Calculated properties

Q: What does PBEsol give for orthorhombic potassium monoxide in Pnma, no. 62?
A: The volume per atom is 19.7 Å3/atom.
Experimentally, K2O (Fm-3m) has a volume of 22.22 Å³/atom (diffraction).